[WC] cubic ZrBaO3 (#221): calculated band gap E_g = 3.1 eV; vs experiment: band gap 5.0 eV (perovskite, powder, optical spectroscopy)
[r2SCAN] thortveitite-type Mn2P2O7 (C2/m): total magnetic moment per atom = 0.0 Bohr magnetons per atom
[revPBE] SbAsN2, 2D sheet, both in-plane lattice constants changed by +1.5%: calculated direct band gap = 1.775 eV
[HSE06] TiSiC2 (#186), under biaxial strain of +3% in the (0001) plane, other dimensions fixed: calculated band gap E_g = 1.9 eV
[non-SCC DFTB (tight binding)] γ-Si3N4 (Fd-3m), -1.5% biaxial strain in the (001) plane: energy difference ΔE with respect to the unstrained lattice = -6.396 meV atom⁻¹, average in-plane stress (tensile positive) = 3.796 GPa
[PBEsol] InYGeSiO7 (#1), biaxially strained by +1% in the (001) plane (remark: doubtful): hole effective mass (harmonic mean over directions) = 2.106 m₀
[LDA] ReMoC2Se2 (#10): E_form = 0.6 eV per atom
[PET-MAD-S 1.6 (machine-learned potential)] KAg2PS4 (I-42m), at 2 GPa: mean atomic volume = 22 Å³/atom; vs experiment: KAg2PS4 (I-42m) at ambient pressure: volume 22.56 Å³/atom (diffraction)